We ran M05 on a selenium substitutional on tellurium (Se(Te)) (site 2 of 2) in Cd5ZnS4Te2 (space group P3m1, no. 156) (substituted fraction x = 1/8) and found that its theoretical widest gap near the Fermi level is 1.712 eV and its theoretical gap between filled and empty levels is 1.712 eV.

When Al7P2As3Sb2 (space group R3m) is calculated with RS-DDH, the theoretical widest gap near the Fermi level is 0.954 eV and the theoretical gap between filled and empty levels is 0.954 eV.

We ran HSE06 hybrid DFT on a neutral nitrogen monovacancy (V(N)) (next to 3 In, 1 Sc and 2 Y) in Y2Sc3In3N8 (space group Cmm2, no. 35) (32 atoms per supercell) and found that its theoretical widest gap near the Fermi level is 1.411 eV and its theoretical gap between filled and empty levels is 0.000 eV.

We ran HSE06 hybrid DFT on a lead substitutional on gold (Pb(Au)) in BaAgAuS2 (space group C2/m, no. 12) (substituted fraction x = 1/6) and found that its theoretical widest gap near the Fermi level is 2.198 eV and its theoretical gap between filled and empty levels is 0.000 eV.

We ran HSE06 hybrid DFT on a neutral sulfur monovacancy (V(S)) (site 2 of 2) in TiS2 (space group I4/m, no. 87) (36 atoms per supercell) (remark: doubtful: the moment doesn't fit the electron count, so bands are partly filled on this k-mesh) and found that its theoretical widest gap near the Fermi level is 0.497 eV, its theoretical gap between filled and empty levels is 0.000 eV, its net spin moment of the cell is 1 μB and its largest spin moment on one atom is 0.515 μB. As measured, undoped TiS2 (1T, P-3m1) has a band gap of 0.17 eV.

When CaMg5As4 (space group P-3m1, no. 164) is calculated with HSE06+SOC, the theoretical widest gap near the Fermi level is 1.571 eV and the theoretical gap between filled and empty levels is 1.571 eV.

When a tellurium substitutional on cadmium (Te(Cd)) in wurtzite CdS (space group P63mc, no. 186) (substituted fraction x = 1/24) is calculated with r²SCAN0, the theoretical widest gap near the Fermi level is 2.290 eV and the theoretical gap between filled and empty levels is 2.290 eV. As measured, undoped CdS (wurtzite, P63mc) has a band gap of 2.42 eV (at Γ).

We ran DD-RSH-CAM on a neutral oxygen monovacancy (V(O)) (site 1 of 2) in ScAuOSe (space group P21, no. 4) (32 atoms per supercell) (remark: doubtful) and found that its theoretical widest gap near the Fermi level is 1.374 eV.

We ran DFT-LDA on an arsenic substitutional on phosphorus (As(P)) (site 1 of 6) in InAlP2 (space group Cm, no. 8) (substituted fraction x = 1/18) and found that its theoretical widest gap near the Fermi level is 1.303 eV and its theoretical gap between filled and empty levels is 1.303 eV. As measured, Al0.5In0.5P (alloy, F-43m) has a smallest direct gap of 2.61 eV (film, 6e+17 carriers per cm³, p-type cladding layer in laser structure, photoreflectance).

We ran DD-RSH-CAM on an aluminum substitutional on indium (Al(In)) in InGa3As4 (space group Pmm2, no. 25) (substituted fraction x = 1/4) and found that its theoretical widest gap near the Fermi level is 1.171 eV and its theoretical gap between filled and empty levels is 1.171 eV. In the lab, In0.25Ga0.75As (alloy, F-43m) shows a band gap of 1.18 eV (film, strained on GaAs, optical measurement).

We ran r²SCAN+D3(BJ) on Li2Mg2BiAs (space group P-4m2, no. 115) and found that its theoretical widest gap near the Fermi level is 1.026 eV and its theoretical gap between filled and empty levels is 1.026 eV.

We ran r²SCAN+rVV10 on a neutral sulfur antisite on the tellurium site (S(Te)) (site 2 of 3) in Bi4S3Te3 (space group Cm, no. 8) (30 atoms per supercell) and found that its theoretical widest gap near the Fermi level is 0.647 eV and its theoretical gap between filled and empty levels is 0.647 eV. In experiments on undoped Bi2Te1.5S1.5 (alloy, R-3m), the band gap is 0.2 eV (ARPES at 10-80 K).

We ran HSE06 hybrid DFT on a tin substitutional on calcium (Sn(Ca)) in CaLa2RuO6 (space group P21/c, no. 14) (substituted fraction x = 1/4) and found that its theoretical widest gap near the Fermi level is 1.506 eV, its theoretical gap between filled and empty levels is 1.506 eV, its net spin moment of the cell is 6 μB and its largest spin moment on one atom is 1.565 μB.

When TeO2 (space group P212121) is calculated with DFT-LDA, the theoretical widest gap near the Fermi level is 2.885 eV and the theoretical gap between filled and empty levels is 2.885 eV. Experimentally, TeO2 (amorphous) has an optical gap of 3.79 eV (bulk glass).

We ran HSE06 hybrid DFT on a neutral xenon interstitial defect (Xe(i)) in Sr3Bi2 (space group R-3c, no. 167) (30 atoms per supercell) and found that its theoretical widest gap near the Fermi level is 0.735 eV and its theoretical gap between filled and empty levels is 0.735 eV.

When Li2Ba2PSb (space group P-6m2) is calculated with DFT-LDA, the theoretical widest gap near the Fermi level is 0.650 eV and the theoretical gap between filled and empty levels is 0.650 eV.

We ran sX-LDA on a neutral selenium antisite on the sulfur site (Se(S)) in Rb2As2SSe3 (space group P1, no. 1) (32 atoms per supercell) and found that its theoretical widest gap near the Fermi level is 1.859 eV and its theoretical gap between filled and empty levels is 1.859 eV.

We ran r²SCAN+D4+SOC on an antimony substitutional on phosphorus (Sb(P)) (site 2 of 2) in In5P3S3 (space group Pm, no. 6) (substituted fraction x = 1/9) and found that its theoretical widest gap near the Fermi level is 1.095 eV and its theoretical gap between filled and empty levels is 1.095 eV.

We ran HSE06 hybrid DFT on a nitrogen substitutional on sulfur (N(S)) (site 1 of 3) in Pb5SnS3Se3 (space group Pmm2, no. 25) (substituted fraction x = 1/12) and found that its theoretical widest gap near the Fermi level is 0.319 eV and its theoretical gap between filled and empty levels is 0.000 eV.

We ran M11-L on a bromine substitutional on tellurium (Br(Te)) (next to 3 Ba, 2 Ca and 1 Sr) in Ba2SrCaTe4 (space group P2/m, no. 10) (substituted fraction x = 1/16) and found that its theoretical widest gap near the Fermi level is 2.183 eV and its theoretical gap between filled and empty levels is 0.000 eV.

When a neutral arsenic monovacancy (V(As)) in InGa2AlAs4 (space group I-42m, no. 121) (32 atoms per supercell) is calculated with HSE06 hybrid DFT, the theoretical widest gap near the Fermi level is 0.404 eV and the theoretical gap between filled and empty levels is 0.000 eV.

When Nb substituting for Al (4-fold site) in Ca2Al2O5 (space group Ima2) (1 in 8) is calculated with HISS, the theoretical widest gap near the Fermi level is 3.007 eV and the theoretical gap between filled and empty levels is 2.972 eV.

When GaAl3N3P (space group Cm, no. 8) is calculated with r2SCAN meta-GGA, the theoretical widest gap near the Fermi level is 0.549 eV and the theoretical gap between filled and empty levels is 0.549 eV.

When a neutral selenium monovacancy (V(Se)) (site 3 of 3) in Zn4SSe3 (space group P3m1, no. 156) (32 atoms per supercell) is calculated with HSE06 hybrid DFT, the theoretical widest gap near the Fermi level is 2.182 eV and the theoretical gap between filled and empty levels is 2.182 eV.